Within HSE, Pb7Ni8GeI8O48 [P1] (remark: the magnetic order is undecided) is found to have a net magnetization of 0.11 μ_B/atom.

Measurements on Mn2VGa (Fm-3m) find a saturation moment per atom of 0.415 μB (L2_1). Within r²SCAN, Mn2VGa intermetallic [Fm-3m] is found to have a net magnetization of 1.11 μ_B/atom.

Sr2Ru3O10 [C2/m] was studied in r2SCAN+rVV10, where its net magnetization equals 0.00 μ_B/atom.

Within r²SCAN, the calcium aluminum nitride Ca3Al2N4 [P212121] is found to have a net magnetization of 0.00 μ_B/atom.

Within HSE, the copper mercury aluminum selenide CuHg2AlSe4 [I-4] is found to have a net magnetization of 0.00 μ_B/atom.

Experimentally, Cu2MnIn (Fm-3m) has a saturation moment per atom of 1 μB (moment per Mn). Within r²SCAN, Cu2MnIn [Fm-3m] is found to have a net magnetization of 1.01 μ_B/atom.

Ca3Au2Bi2 intermetallic [Immm] was studied in r²SCAN, where its net magnetization equals 0.00 μ_B/atom.

ordered Mg2Zr0.125Ti0.875O4 [C2] was studied in r2SCANh, where its net magnetization equals 0.00 μ_B/atom.